- Hf2Zr2Te3Se3S2, ultrathin sheet: PBE mean distance to the nearest neighbour 2.650 Å, height between the outermost atoms 3.804 Å, lattice constant a 7.587 Å, lattice constant b 7.628 Å, mean distance from S to its 3 nearest neighbours 2.549 Å, mean distance from Te to its 3 nearest neighbours 2.919 Å
- VSn2S6 [C2/m, #12]: PBE+D3(BJ) net magnetic moment 0.11 μB/atom
- ordered Cs0.5Rb0.5Cl [P4/mmm, #123]: PBEsol lattice constant a 5.645 Å, lattice constant c 3.992 Å
- ordered Mg0.2Zn0.8O [Imm2, #44], neutral Zn vacancy defect (Vac(Zn)) (site 2 of 2), 30-atom simulation cell, with respect to the elemental phases: PET-OMat-S (machine-learned potential) formation energy 5.43 eV
- Y2ZnCu [Fm-3m, #225]: LDA density of states within about 0.4 eV of the Fermi level 0.874 states/eV per atom
- Ca2Au2Pb [P4/mbm, #127], (100) facet, 7.9 Å thin film: PBEsol work function 3.29 eV
- TaVO5 [P2_1/m, #11]: PET-OMAD-S+D3(BJ) (machine-learned potential) volume 12.6 Å³/atom; vs experiment: TaVO5 (Pnma): volume = 16.19 Å³/atom (diffraction)
- LaYTa2O8 [P2]: PBEsol mean distance from Y to its 8 nearest neighbours 2.389 Å, mean distance from La to its 8 nearest neighbours 2.461 Å
- TiN [I4/mmm], neutral N interstitial, under -1% of biaxial strain in the (001) plane, 32-atom cell, N-rich: PET-OMat-S (machine-learned potential) formation energy 4.79 eV
- molybdomenite (lead(II) selenite), ultrathin sheet, layer count 3: HSE06@PBE theoretical smallest direct gap 4.062 eV; vs experiment: bulk PbSeO3 (P21/m): band gap = 3.17 eV
- Ca2ZnN2 [I4/mmm, #139], neutral N vacancy defect (Vac(N)), 25-atom simulation cell, with respect to the elemental phases: PBEsol formation energy 1.70 eV
- Zr4Ni2N [Fd-3m, #227], Ti incorporated on the Zr sublattice (Ti(Zr)) (6-fold site), on 1 of 16 sublattice sites: r2SCAN lattice constant a 12.12 Å, mean distance from the doped site to its 6 nearest neighbours 2.557 Å, change in volume per atom -1.475 %
- MgCdZnTe3 [P3m1], neutral Cd vacancy, 24-atom cell: PBE (remark: doubtful: the moment doesn't fit the electron count, so bands are partly filled on this k-mesh) net spin moment of the cell 0.776 μB, largest spin moment on one atom 0.090 μB
- ZrNBr [Pmmn], sheet, 1 layer: GLLB-SC theoretical smallest direct gap 3.546 eV
- Na2Ta4O11 [R-3c, #167]: r2SCAN formation energy -3.02 eV/atom
- Rb2PtCl4 (rubidium tetrachloroplatinate(II)) [P4/mmm, #123], Bi incorporated on the Pt sublattice (Bi(Pt)), on 1 of 4 sublattice sites: PBEsol net spin moment of the cell 0.999 μB, largest spin moment on one atom 0.388 μB
- BaHfSbBi [R3m], neutral Ba-on-Hf antisite, 28-atom cell, from the pure elements: PBEsol (remark: doubtful: it includes the strain energy of another functional's geometry) formation energy -0.98 eV
- LaAc3, (111) film, about 9 Å thick, with Y for the outermost Ac: PBEsol work function 3.25 eV
- ordered ZnS0.6Te0.4 [C2, #5]: Stillinger-Weber (force field) volume 23.3 Å³/atom
- ordered LiBr0.5I0.5 [P3m1, #156]: PBE+D3(BJ) theoretical widest gap near the Fermi level 4.157 eV, theoretical gap between filled and empty levels 4.157 eV
- Fe, (001) film, about 14 Å thick: PBEsol (remark: doubtful) density of states within about 0.2 eV of the Fermi level 1.196 states/eV per atom, spin polarisation near the Fermi level -16.07 %, largest spin moment on one atom 2.569 μB
- zincblende indium monoantimonide [F-43m, #216], (110) facet, 13.8 Å thin film: LAK electron affinity 3.82 eV; vs experiment: electron affinity = 4.59 eV (single crystal, (110) face, photoelectric threshold minus gap)
- LiNbO3-type lithium osmate [R3c, #161], (11-20) facet, 5.0 Å thin film: PBE density of states within about 0.2 eV of the Fermi level 0.546 states/eV per atom
- HfTi2MoN4 [P3m1, #156], vanadium incorporated on the Hf sublattice, on 1 of 4 sublattice sites: PBE lattice constant a 2.948 Å, lattice constant c 10.70 Å, mean distance from the doped site to its 6 nearest neighbours 2.185 Å, change in volume per atom -1.768 %